According to MACE-MPA-0 (machine-learned potential), ordered W0.5Mo0.5 in No. 146 has a volume of 16 Å³/atom. At the GGA-PBEsol level, ordered TiSi0.5Ge0.5 in No. 10 (uniaxial strain ∥ [100]: -1.2%) shows a volume of 15 Å³/atom. At the PET-OMat-S (machine-learned potential) level, 2H-cuprous aluminate in No. 194 shows a volume of 10 Å³/atom. Experimentally, it has a volume of 9.99 Å³/atom (diffraction). According to PET-MAD-S 1.6 (machine-learned potential), C3Si3N8 in Pm has a volume of 8 Å³/atom. At the PET-OMat-S (machine-learned potential) level, Ru11Pt in Pmm2 (-0.75% uniaxial strain along [100]) shows a volume of 14 Å³/atom. According to GGA-PBEsol, ordered Sc0.25In0.75N in No. 221 has a volume of 12 Å³/atom. At the rev-vdW-DF2 level, lead(II) bromide in No. 64 shows a volume of 36 Å³/atom. As measured, PbBr2 (Pnma) has a volume of 30.34 Å³/atom (diffraction). According to r²SCAN, La5YO9 in Cm has a volume of 16 Å³/atom. At the GGA-PBEsol level, CuPt-ordered InP0.5As0.5 in No. 160 (biaxially strained by -2% in the (0001) plane) shows a volume of 26 Å³/atom. According to MACE-MPA-0 (machine-learned potential), Pb2SnZrO6 in No. 123 (at 9 GPa) has a volume of 14 Å³/atom. At the rev-vdW-DF2 level, MoNbS4 in No. 187 (biaxially strained by +2.4% in the (0001) plane) shows a volume of 20 Å³/atom. At the GGA-PBEsol level, Ta4NbVN6 in No. 174 shows a volume of 11 Å³/atom. According to GGA-PBEsol, Nb4FeS8 in No. 216 has a volume of 19 Å³/atom. At the r²SCAN level, CaF2-type cobalt disilicide (at 12 GPa) shows a volume of 12 Å³/atom. In experiments on CoSi2 (Fm-3m) at ambient pressure, the volume is 12.87 Å³/atom (diffraction). According to PET-MAD-S 1.6+D3(BJ) (machine-learned potential), germanium(IV) fluoride in No. 139 (at 2 GPa) has a volume of 11 Å³/atom. Measurements on GeF4 (I-43m) at ambient pressure find a volume of 16.50 Å³/atom (diffraction). At the rigid-ion Morse (force field) level, rutile stannic oxide (uniaxial strain ∥ [001]: -3%) shows a volume of 12 Å³/atom. When unstrained SnO2 (P42/mnm) is measured, the volume is 11.92 Å³/atom (diffraction). According to GGA-PBEsol, Co2OTe in P3m1 has a volume of 15 Å³/atom. At the PET-OMat-S (machine-learned potential) level, W3Ge2Si4 in No. 8 shows a volume of 14 Å³/atom. According to GFN1-xTB (tight binding), AlB7N8 in No. 8 (biaxially strained by +1% in the (001) plane) has a volume of 7 Å³/atom. According to GGA-PBEsol, ordered Zr0.25Ti0.75O2 in No. 21 (uniaxial strain ∥ [001]: -1.5%) has a volume of 12 Å³/atom. According to rigid-ion Morse (force field), ordered Ge0.75Si0.25O2 in No. 3 (biaxially strained by +0.5% in the (001) plane) has a volume of 9 Å³/atom. At the SevenNet-l3i5 (machine-learned potential) level, L21 MnNi2Sb shows a volume of 14 Å³/atom. Experimentally, it has a volume of 13.50 Å³/atom (diffraction). According to LAK, Pb3SnS4 in No. 123 has a volume of 28 Å³/atom. At the rigid-ion Morse (force field) level, MgZn2O3 in No. 36 shows a volume of 12 Å³/atom.